Computed values

At the DFT (PBEsol) level, beta-WP2 shows a cell volume per atom of 14.5 Å^3/atom. When it is measured, the volume is 14.64 Å³/atom (diffraction).